Fe$_{12}$SnPbBi$_{2}$ [P$\bar{6}$m2] was studied in PBE (remark: doubtful: it includes the strain energy of another functional's geometry), where its energy of mixing from Fe6SnBi and Fe6PbBi in the P-6m2 structure equals 3.146 meV/atom.
Within r2SCAN, the B$_{C}$ defect in natrite (Na$_{2}$CO$_{3}$) (x_B = 25%) is found to have a lattice constant a of 8.846 Å, a lattice constant b of 5.325 Å, a lattice constant c of 5.946 Å, a mean distance from the doped site to its 3 nearest neighbours of 1.354 Å and a change in volume per atom of 1.141 %.
Within AM05, the (11$\bar{2}$0) face of CdHgSeTe [R3m] (8.9 Å thin film) is found to have a surface energy of 0.2 J/m2.
Within r²SCAN+D4, the (010) face of Cd$_{3}$ZnO$_{4}$ [C2/m] (4.9 Å thin film) is found to have an electron affinity of 4.6 eV.
Within PBE, the (010) face of W$_{4}$Mo [Fmmm] (4.5 Å thin film) (remark: doubtful: it includes the strain energy of another functional's geometry) is found to have a surface energy of 3.1 J/m2.
The (110) surface of B2 AgSc [Pm-3m] (7.2 Å film) was studied in PBEsol, where its density of states within about 0.2 eV of the Fermi level equals 1.187 states/eV per atom.
WMo$_{3}$S$_{3}$Se$_{5}$ [P3m1] was studied in LAK, where its calculated gap between filled and empty levels equals 0.180 eV.
Experiment gives bulk MgTe (F-43m) a band gap of 3.5 eV (quoted in the Experimental column of Table 1). The (10$\bar{1}$0) face of NiAs-type MgTe (10.9 Å thin film) was studied in PBE, where its calculated smallest direct gap equals 1.621 eV.
The (110) surface of Heusler VMn2Al [Fm-3m] (8.2 Å film) was studied in r²SCAN+rVV10 (remark: doubtful: it includes the strain energy of another functional's geometry), where its surface energy equals 2.2 J/m2.
When Fe (Im-3m) is measured, the saturation moment per atom is 2.22 μB (ground state). α-Fe was studied in PBE, where its magnetic moment equals 2.1 μB/atom.
Within LDA, the (110) face of PdBiSb [P$\bar{1}$] (9.4 Å thin film) is found to have a density of states within about 0.2 eV of the Fermi level of 0.518 states/eV per atom.
The (010) face of Li$_{2}$HfO$_{3}$ [C2/c] (8.9 Å thin film) was studied in PBEsol, where its electron affinity equals 2.3 eV.
A two-dimensional structure of TaSnSe$_{4}$ [P2/m] (1L) was studied in PBE+D3(BJ), where its mean distance to the nearest neighbour equals 2.625 Å, its height between the outermost atoms equals 3.151 Å, its lattice constant a equals 3.624 Å and its lattice constant b equals 6.750 Å.
A sheet of alpha-PbO [P4/nmm] (1 layer) was studied in rev-vdW-DF2, where its cleavage energy equals 0.3 J/m2.
The As$_{Se}$ defect (next to 3 W) in WMoSe$_{2}$Te$_{2}$ [P3m1] (x_As = 25%) was studied in rev-vdW-DF2, where its lattice constant a equals 3.422 Å, its lattice constant c equals 13.47 Å, its mean distance from the doped site to its 3 nearest neighbours equals 2.543 Å and its change in volume per atom equals -0.655 %.
V$_{2}$SeS [Pmmn] was studied in SevenNet-0 (machine-learned potential), where its volume equals 15 Å³/atom.